Simulation summary

r2SCAN gives Mn2TeSe (R-3m) a net magnetization of 0.0 μB/atom.

r2SCANh gives cubic Zn2Ti3O8 a net magnetization of 0.0 μB/atom.

r2SCAN gives LaIn2 intermetallic (Imma, No. 74) a net magnetization of 0.1 μB/atom.

r2SCAN+U predicts that Ni2Co2O5 (nickel cobalt oxide) (C2/m, No. 12) has a largest atomic magnetic moment of 2.86 μB and a spontaneous magnetization of 0.00 T.

LDA gives Hf9Re3PtSi (P63/mmc) a theoretical density of 15.31 g/cc and an electronic density of states at the Fermi level N(EF) of 0.52 per eV per atom.

r2SCAN predicts that RbTlF4 (rubidium thallium fluoride) (P21/c, No. 14) has a theoretical density of 5.65 g/cc, a signed distance to the hull of all other phases (positive above) of 15 meV per atom and a cohesive energy of 3.44 eV per atom. When RbTlF4 (Pca21) is measured, the density is 5.77 g/cm³ (measured density).

r2SCAN, harmonic gives Ba2LuTaO6 (Fm-3m) a lowest Γ-point optical phonon frequency (r2SCAN, negative if imaginary) of -7 cm-1, a highest q = 0 phonon frequency from the analytic part of the r2SCAN dynamical matrix of 825 cm-1, a min. cell-doubling phonon freq. (r2SCAN, imaginary as negative) of 78 cm-1, a r²SCAN maximum phonon frequency ω_max of 825 cm-1 and a frequency of the octahedral tilting phonon from r2SCAN (imaginary values given as negative) of -7 cm-1.

PBE gives Li2Cu2HfS4 (lithium copper hafnium sulfide) (P-42m, No. 111) a volume of 21 Å^3/atom.

r2SCAN predicts that LaAl3 (Pm-3m) has a rigidity modulus of 52 GPa and a Young's modulus of 124 GPa.

HSE06 gives antimony selenobromide (Pnma, No. 62) a calculated band gap of 1.9 eV. Measurements on it find a band gap of 1.84 eV (SbSI type).

r2SCAN gives Ni3Zn intermetallic (Pm-3m, No. 221) a bulk elastic modulus of 193 GPa.

r2SCAN predicts that Lu3Pt4Ge4 (Immm) has a theoretical density of 13.42 g/cc, a signed distance to the hull of all other phases (positive above) of 50 meV per atom, a cohesive energy of 5.66 eV per atom and an electronic density of states at the Fermi level N(EF) of 0.31 per eV per atom.

r2SCAN predicts that IrAsTe (P213, No. 198) (species: O2, start: crystal) has an exothermicity of the O2 uptake reaction of 2.90 eV per molecule and an O2 mass uptake (step 1) of 6.1 %.

r2SCAN gives Sb4Si3S12 (R3, No. 146) a theoretical density of 2.27 g/cc and a cohesive energy of 3.56 eV per atom.

HSE06 predicts that Mg3Zn3N4 (P3m1) has a calculated smallest direct gap of 1.30 eV and a theoretical density of 4.49 g/cc.

r2SCAN predicts that CsScSe2 (R-3m) has a theoretical density of 4.76 g/cc and a cohesive energy of 4.28 eV per atom.

r2SCAN+U gives iron(III) oxide (C2/m, No. 12) a theoretical density of 4.82 g/cc and a signed distance to the hull of all other phases (positive above) of 62 meV per atom. In the lab, Fe2O3 (hematite, R-3c) shows a density of 5200 kg/m³ (293 K).

a fit to the RPA's screening (on r2SCAN's bands) gives Cs2PbI2Cl2 (I4/mmm) a range-separation parameter of 1.12 Å⁻¹.

HSEsol gives CsTlAu2Br6 (I-4m2) a net magnetization of 0.0 μB/atom.

HSE06 predicts that RbKTlGa2 (I4/mmm) has a calculated smallest direct gap of 0.71 eV.

r2SCAN gives tetragonal barium tungstate an ε∞ (r2SCAN) of 3.27.

r2SCAN gives CrAl2H6 (Fm-3m) a net magnetization of 0.0 μB/atom.

r2SCAN predicts that ScMgMn2Ni8 intermetallic (P-4m2, No. 115) has a theoretical density of 7.15 g/cc, a signed distance to the hull of all other phases (positive above) of 41 meV per atom, a cohesive energy of 4.38 eV per atom and an electronic density of states at the Fermi level N(EF) of 0.81 per eV per atom.

r2SCAN+rVV10 gives Cs2AgVS4 (cesium silver vanadium sulfide) (Fddd, No. 70) a volume of 30 Å^3/atom. In the lab, it shows a volume of 30.87 Å³/atom (diffraction).